Relaxed structures from a DFT study of 3C-SiC (F-43m) with Pb on 6.25% of the Si sites (3.0×10²¹ cm⁻³); periodic array of neutral dopants, at the undoped r2SCAN lattice

They can include metastable forms, forms that only their symmetry keeps from distorting, and reference structures, such as a clean host or a free molecule. Many lattices were held, and may come from another functional.

A doped cell (PbSi15C16), relaxed in r2SCAN on the undoped crystal's lattice:
{"group": "I-43m", "cell": {"a": 8.713}, "sites": [["C", "8c", 0.142, 0.142, 0.142], ["C", "24g", 0.1225, 0.1225, 0.6258], ["Pb", "2a", 0, 0, 0], ["Si", "6b", 0, 0, 0.5], ["Si", "24g", 0.0017, 0.2539, 0.2539]]}
